Calculated properties

r2SCAN predicts that rhombohedral SrYScHf2N5 in R3m has a ΔHf of -1.84 eV per atom.

G0W0 with spin-orbit coupling gives orthorhombic potassium trichlorostannate in Pnma a calculated band gap of 3.12 eV.

r2SCAN predicts that tetragonal Th2FeIr5B2 in P4/mbm has a ΔHf of -0.56 eV per atom.

r2SCAN gives tetragonal Zr9S2 in I4_1/amd a net magnetic moment μ of 0.00 Bohr magnetons per atom.

r2SCAN gives tetragonal AlTi4N4 in I4/m a ΔHf of -1.56 eV per atom.

r2SCAN+rVV10 gives alpha′-tetraphosphorus triselenide in Pnma a shear modulus G of 5 GPa and a Young's modulus of 14 GPa.

r2SCAN gives the monoclinic HoNi2B2 (1 1 -1) surface in C2/c (spin-unpolarized) a surface energy of 1.88 J/m^2.

As measured, Ta2O5 (phase not stated) has a density of 8.24 g/cm³ and a cohesive energy of 7.16 eV per atom (atomization enthalpy at 298 K, from measured heats, thermochemical cycle). r2SCAN gives Ta2O5 in I41/amd a theoretical density of 7.60 g/cm^3, a formation energy ΔEcp relative to the most competing phases of -108 meV/atom and an atomization energy per atom of 7.39 eV per atom.

optB86b-vdW predicts that triclinic NaRu11O44(BrO3) in P1 has a net magnetic moment μ of 0.00 Bohr magnetons per atom.

r2SCAN+U predicts that monoclinic Ba6Cr5VO24 in P2_1/m (remark: the magnetic order is undecided) has a net magnetic moment μ of 0.03 Bohr magnetons per atom.

r2SCAN+rVV10 gives orthorhombic magnesium ditelluride in Pbca a ΔHf of -0.69 eV per atom.

RPBE gives tetragonal Ba2La5As4S3 in I4/mmm (compare: mixture) a V0 (RPBE) of 30.90 Å3/atom and a RPBE formation energy of -1.745 eV per atom.

the study of adsorption in HSE06+D4 (starting from r2SCAN's structures) gives the trigonal MgTi4VC4N2 (10-14) surface in P-3m1 a H* adsorption energy ΔE_ads (hybrid DFT, HSE06+D4) of -0.74 eV, a Cl* adsorption energy ΔE_ads (hybrid DFT, HSE06+D4) of -0.78 eV and a HSE06-D4 adsorption energy of H relative to that of Cl of 0.04 eV.

r2SCAN+rVV10 gives trigonal scandium monotelluride in P-3m1 a shear modulus G of 35 GPa and a Young's modulus of 91 GPa.

r2SCAN gives the tetragonal ThAu2InAl (1 1 2) surface in P4/nmm (remark: on (112), N next to Th, H to Au and Th) a dissociation barrier of adsorbed NH3 (r2SCAN) of 0.93 eV and an energy of the NH3 dissociation transition state with the r2SCAN functional of -0.25 eV.

r2SCAN gives the orthorhombic HfZr2O6 (1 2 0) surface in Pca2_1 a surface energy of 1.58 J/m^2.

r2SCAN+rVV10 gives monoclinic CsTaS3 in P2_1 a net magnetic moment μ of 0.00 Bohr magnetons per atom.

r2SCAN gives monoclinic Rb3Cu3W2S7 in P2_1 a mean atomic volume of 27.9 Å3/atom.

r2SCAN gives hexagonal Ti2AlB6 in P6/mmm a ΔHf of -0.74 eV per atom.

r2SCAN predicts that the tetragonal Cu2Au5In (0 0 1) surface in I4/mmm has an electron work function of 4.69 eV.

r2SCAN gives the (111) surface of TiWFe4BeSi in I41md (no spin) (remark: may be polar) a surface energy of 3.63 J/m^2.

r2SCAN predicts that orthorhombic Pt2AgSi in Pnma (spin-unpolarized) has a theoretical density of 13.90 g/cm^3, an atomization energy per atom of 5.13 eV per atom and a N(EF) of 0.316 per eV per atom.

r2SCAN gives monoclinic Na3PtO4 in P2/c a highest magnetic moment on any atom of 0.28 Bohr magnetons, a volume magnetization μ0M of 0.00 T and a magnetic energy difference ΔE = E_other − EFM (lowest-energy other order) of -3 meV per magnetic atom.

r2SCAN gives a neutral O-site vacancy (V_O) in orthorhombic PdPt3Sc4O14 in Pmna (O-rich regime) a formation energy of 2.34 eV.

r2SCAN gives monoclinic CsCuHfS3 in P2_1/m a mean atomic volume of 24.8 Å3/atom.

Experiment gives NbS2Cl2 (C2/m) a density of 3.45 g/cm³ (monoclinic, X-ray density). r2SCAN+D4 gives monoclinic NbS2Cl2 in C2/m a theoretical density of 3.44 g/cm^3 and a formation energy ΔEcp relative to the most competing phases of -49 meV/atom.

r2SCAN+rVV10 gives monoclinic PbGaF7 in C2/m an energy separation to the next conduction band at the CBM of 2.04 eV, a closest approach in energy of the top valence band to the next lower band around the VBM of 0.06 eV, a smallest principal effective mass of holes of 3.35 m_e, a mh* along the heaviest direction of 25.44 m_e, an absolute VBM offset between spin channels of 0.00 eV and an energy separation between the highest and second-highest valence bands at the VBM k-point of 0.22 eV.

r2SCAN+rVV10 gives monoclinic Pt2Sb3Te in Pm a net magnetic moment μ of 0.00 Bohr magnetons per atom.

r2SCAN gives the (010) surface of Mg2WMoN4 in Pmmn (remark: may be polar) a surface energy of 3.75 J/m^2.

r2SCAN predicts that Nb4MoGe5Sb5 in P4/nmm has a shear modulus G of 86 GPa and a Young's modulus of 213 GPa.

As measured, Lu2Si2O7 (C2/m) has an optical gap of 7.15 eV (10 K, exciton peak in synchrotron VUV luminescence excitation). HSE06 gives tetragonal lutetium pyrosilicate in P4_12_12 a calculated smallest direct gap of 7.14 eV and a calculated band gap with SOC of 7.02 eV.

r2SCAN gives tetragonal Sc7Ge3S4 in I4/mmm a net magnetic moment μ of 0.00 Bohr magnetons per atom.